Simulation summary

VSi2C2Sn (P3m1, trigonal) was studied in DFT (PBEsol), where its density of states within about 0.4 eV of the Fermi level equals 0.476 states/eV per atom, its spin polarisation near the Fermi level equals 6.28 % and its largest spin moment on one atom equals 1.834 μB.
WMo3S6Se2 (Cm) was studied in PET-OMAD-S+D3(BJ) (machine-learned potential), where its energy of formation equals -0.97 eV/atom.
Within MACE-MPA-0 (machine-learned potential), ordered AuIn1.25Ga0.75 (P-43m, cubic) is found to have an energy of formation of -0.22 eV/atom.
the hafnium titanium nitride HfTi5N6 (P-1, triclinic) was studied in r2SCAN meta-GGA, where its lattice constant a equals 3.036 Å, its lattice constant b equals 6.067 Å, its lattice constant c equals 6.798 Å, its density equals 7.016 g/cm³, its mean distance to the nearest neighbour equals 2.099 Å and its shortest distance from Hf to its first shell of neighbours equals 2.175 Å.
the rhenium telluride ReTe2 (Pa-3, cubic) was studied in rev-vdW-DF2, where its volume equals 23.3 Å³/atom.
Within DFT-LDA, In2Al3As4Sb (R3m) (remark: doubtful: the gap is so narrow that the bands may be inverted) is found to have a mean electron mass of 0.04 m_e.
Within DFT (PBEsol), Hf2CS MAX phase (P63/mmc, hexagonal) is found to have an energy of formation of -1.45 eV/atom.
ZrOS (P3m1) was studied in rev-vdW-DF2 (remark: without LO-TO splitting), where its top optical phonon equals 412 cm-1.
Within r2SCAN meta-GGA, Si2GeSn (P-4m2) (-1% uniaxial strain along [001]) is found to have an energy relative to the unstrained cell of 0.743 meV/atom and a uniaxial stress, positive in tension of -0.961 GPa.
ordered Hg0.75Zn0.25Te (P-4m2, tetragonal) ((001) in-plane biaxial strain of -1.2%) was studied in HSE06 hybrid DFT, where its computed smallest direct gap equals 0.230 eV.
Within vdW-DF-cx, α-quartz SiO2 (P3121, trigonal) ((0001) in-plane biaxial strain of -1.5%) is found to have a volume of 11.7 Å³/atom. As measured, unstrained SiO2 (P3221) has a volume of 12.58 Å³/atom (298 K, diffraction).
Within DFT (PBE), Ni4SiGe3 (Pm) (-2.4% biaxial strain in the (100) plane) is found to have a density of states within about 0.2 eV of the Fermi level of 0.278 states/eV per atom.